Li3Al(BO3)2 (P-1): theory against experiment

Static dielectric constant
- calculated, r2SCAN: 5.97
- expt.: 4.2 (ceramic, at 16.8 GHz, sintered at 650 C)
- expt.: 4.9 (ceramic, at 16.9 GHz, sintered at 700 C)

Density
- calculated, r2SCAN: 2.41 g/cm³
- expt.: 2.388 g/cm³ (calculated from X-ray cell, X-ray diffraction)

Volume
- calculated, r2SCAN: 9.49 Å³/atom
- expt.: 9.58 Å³/atom (diffraction)